Computed values

| Formula | Symmetry | System | Functional | Remark | Result | experimental value |
|---|---|---|---|---|---|---|
| Sr₂AsH | P4/mmm | neutral arsenic vacancy, 32-atom cell, chemical potentials of the pure elements | PBEsol | - | ΔE_f 3.34 eV | - |
| HfZr₃NbC₃N₂ | Imm2 | - | PET-MAD-S 1.6 (machine-learned potential) | - | atomic volume 12.3 Å³/atom | - |
| Cs2SnBrCl5 | I4mm | (100) surface, 11.1 Å film | r2SCAN | - | CBM depth below vacuum 4.46 eV | - |
| (100) GaAl₂As₃ surface | I-4m2 | 10.0 Å thin film | r2SCAN | - | IP 5.47 eV | - |
| alpha-tin monoselenide | - | 2D sheet, layer count 1 | PBE | - | calculated VBM–CBM gap 0.94 eV | SnSe (alpha phase monolayer, staggered black-phosphorus type, Pnma): band gap = 2.12 eV (monolayer, film, 4.2 K, scanning tunneling spectroscopy) |
| indium | - | (001) slab, ca. 12 Å thick, outermost indium exchanged for titanium | PBE | - | workfunction 3.75 eV | - |
| Pd₃PtAs₈ | R-3 | - | PET-OMAD-S (machine-learned potential) | - | bulk elastic modulus 124 GPa | - |
| (010) TiWGa₆ surface | C2/m | 3.8 Å thin film | r2SCAN | - | workfunction 4.12 eV | - |
| FeGaCl₆ | R3 | - | rev-vdW-DF2 | doubtful: the run may have ended in a false, metastable or unconverged electronic or spin state | largest on-site spin moment 0.936 Bohr magnetons | - |
| Ge | Cmcm | (001) surface, 19.8 Å film, hydrogen-capped | PBE | - | calculated VBM–CBM gap 0.24 eV | - |
| RuNiAl₂ | Fm-3m | gallium-on-aluminum substitution, 1 out of 16 | PBE+rVV10L | - | DOS within ~0.4 eV of E_F 0.367 states/eV per atom | - |
| LaSbTe | P4/nmm | (100) surface, 6.6 Å film | PBE | - | surface energy per unit area 0.85 J m⁻² | - |
| TaWSi₂C₄ | P3m1 | phosphorus-on-carbon substitution (next to 3 Si and 1 Ta), 1 out of 16 | r2SCAN+rVV10 | - | DOS within ~0.4 eV of E_F 0.289 states/eV per atom | - |
| (11-20) wurtzite aluminum arsenide surface | P6₃mc | 10.0 Å thin film | r2SCAN | - | CBM depth below vacuum 3.83 eV | AlAs (F-43m): electron affinity = 3.5 eV (300 K) |
| (110) zinc-blende aluminum nitride surface | - | 9.2 Å thin film | LDA | - | IP 5.91 eV | AlN (P63mc): ionisation energy = 9.5 eV (air-exposed epitaxial film, unchanged after sputter and anneal, synchrotron ARUPS) |
| HfTiNbVO₈ | Pm | - | r2SCAN | - | largest on-site spin moment 1.716 Bohr magnetons | - |
| VTaO₄ | I-4m2 | - | PBE | - | total magnetic moment per atom 0.33 μB per atom | - |
| AlGa3PAs2Sb | P1 | neutral P vacancy, 32-atom cell, from the pure elements | PBEsol | - | ΔE_f 3.15 eV | - |
| InGaSeS | - | sheet | PBE+D4 | doubtful | IP 6.23 eV | - |
| Li2O | Fm-3m | (111) surface, 15.9 Å film | MACE-MPA-0 (machine-learned potential) | - | surface energy per unit area 0.43 J m⁻² | - |
| Ta3NbN4 | C2 | - | PBE | - | ΔE_f -1.10 eV atom⁻¹ | - |
| PbSiC₂ | P-4m2 | aluminum-on-silicon substitution, 1 out of 8 | PBE | - | substitution energy E_sub 0.43 eV | - |
| HfZr₂SnS₈ | Cm | 2D sheet, 2-layer | LDA | - | calculated VBM–CBM gap 0.73 eV | - |
| (001) rock-salt indium monotelluride surface | - | 15.7 Å thin film | revPBE | - | surface energy per unit area 0.12 J m⁻² | - |
| (11-20) BiRuO₃ surface | R3c | 11.6 Å thin film | r2SCAN | doubtful: it includes the strain energy of another functional's geometry | surface energy per unit area 1.13 J m⁻² | - |
| (10-10) wurtzite zinc(II) selenide surface | - | 7.0 Å thin film | PBEsol | - | CBM depth below vacuum 3.99 eV | ZnSe (cubic, F-43m): electron affinity = 4.09 eV |
| TiV₂W₃N₆ | Imm2 | - | LDA | - | DOS within ~0.4 eV of E_F 0.368 states/eV per atom | - |
| ordered Sn₀.₃₇₅Ge₀.₆₂₅S₀.₅Se₀.₅ | Pm | 2D sheet, 2-layer | PBE0@PBE | - | calculated smallest valence-to-conduction band gap at the same k-point 1.889 eV | - |
| (010) FeNiB₂ surface | Pmn2₁ | 5.2 Å thin film | PBE | - | workfunction 4.49 eV | - |
| Fe3Ni2 | C2/m | (110) surface, 11.2 Å film | MACE-MPA-0 (machine-learned potential) | - | surface energy per unit area 2.38 J m⁻² | - |
| B₂CSe | - | 2D sheet | PBE | doubtful | CBM depth below vacuum 3.23 eV | - |
| SnSi5C2 | Cm | (010) surface, 7.1 Å film | PBE | - | mean NN distance 2.013 Å; distance between the top and bottom atomic planes of the slab 6.642 Å; shortest interatomic contact 1.810 Å | - |